Calculated properties

rev-vdW-DF2 run on ordered Sn0.5Ge0.5Se (No. 26), free-standing 2D crystal, layer number N = 1 finished: cleavage energy = 0.51 J/m2
rVV10 run on orthorhombic antimony selenide (No. 62), free-standing 2D crystal, layer number N = 1 finished: mean NN distance = 2.751 Å, thickness between the outermost atoms = 6.328 Å, length of lattice vector a = 4.074 Å, lattice parameter b = 10.06 Å
LDA run on potassium phosphide (K3P) (No. 194), neutral K monovacancy (9-fold site), supercell of 24 atoms finished: calculated widest DOS gap near the Fermi level EF = 0.340 eV, calculated occupied-unoccupied gap = 0.000 eV
PET-OMat-S (machine-learned potential) run on MnCoB2 (No. 119), neutral Mn monovacancy, supercell size: 32 atoms, reference: pure elements finished: defect formation enthalpy ΔHf = 2.33 eV
PBE+D3(BJ) run on CuSnO2 (P4mm), sheet, 2 layers (remark: doubtful) finished: cleavage energy = 0.43 J/m2
PBE run on zinc tungstate (ZnWO4) (No. 13), (001) surface plane, 7.4 Å thick finished: VBM depth below vacuum = 7.59 eV
r²SCAN run on TiGeSi (No. 22) finished: length of lattice vector a = 4.907 Å, lattice parameter b = 8.436 Å, c-axis length = 8.635 Å, mass density = 5.522 g/cm³, mean NN distance = 2.578 Å, shortest interatomic distance = 2.575 Å
PBEsol+D3 run on SnSiC2 (P63mc), neutral Cu interstitial, 32-atom cell finished: calculated widest DOS gap near the Fermi level EF = 1.164 eV, calculated occupied-unoccupied gap = 0.000 eV
HSE06@PBE run on Mg4Ge2SnSiN8 (P1) finished: calculated band-gap energy = 3.68 eV
PET-OMAD-S (machine-learned potential) run on AuSbTe2 (No. 160) finished: formation energy from the elements = -0.08 eV atom⁻¹
PET-OMAD-S (machine-learned potential) run on ordered Cd0.8Zn0.2Se (No. 8) finished: K0 = 53 GPa
PBEsol run on Ga2Al4PAs5 (No. 156), neutral Al monovacancy (site 4 of 4), supercell size: 36 atoms, reference: pure elements finished: defect formation enthalpy ΔHf = 3.85 eV
PBEsol run on HfZrSe3Te (No. 6) (remark: doubtful) finished: DOS near EF (about ±0.2 eV) = 0.157 states/eV per atom
r2SCAN+SOC run on TaWC (No. 156) finished: DOS near EF (about ±0.4 eV) = 0.343 states/eV per atom
r2SCAN+D3(BJ) run on AgSe (No. 216), (110) surface plane, 10.5 Å thick finished: calculated band-gap energy = 0.00 eV
optB88-vdW run on Hf2NiCu (No. 38), (010) surface plane, 8.1 Å thick finished: WF = 3.86 eV
LDA run on In2Ga2SbP3 (No. 35) finished: mass density = 5.030 g/cm³, mean NN distance = 2.446 Å, length of lattice vector a = 8.110 Å, lattice parameter b = 8.182 Å, c-axis length = 5.809 Å, mean In–neighbor distance (4 nearest neighbors) = 2.575 Å
PBEsol run on Hg2ZnSeTe2 (No. 44) finished: formation energy from the elements = -0.27 eV atom⁻¹
PBE+D3 run on magnesium silicon nitride (MgSiN2) (No. 156), S incorporated on the N sublattice (3-fold site), 1/18 substitution (remark: doubtful) finished: total spin moment ms of the cell = 0.000 μ_B, highest spin moment of any atom = 0.000 μ_B
r²SCAN run on LaRu3B2 (No. 191) finished: volume per atom = 13.6 A^3/atom; vs experiment: volume = 13.63 Å³/atom (diffraction)
PET-MAD-S 1.6 (machine-learned potential) run on ordered Sn0.25Si0.25Ge0.5 (No. 160) finished: volume per atom = 25.0 A^3/atom
PBE0 run on SrPbHfTiO6 (No. 82) finished: calculated band-gap energy = 4.59 eV
r²SCAN run on Pd3Ag (I4/mmm) finished: volume per atom = 15.5 A^3/atom
MACE-MPA-0 (machine-learned potential) run on Na4TiSnO6 (No. 5) finished: volume per atom = 12.1 A^3/atom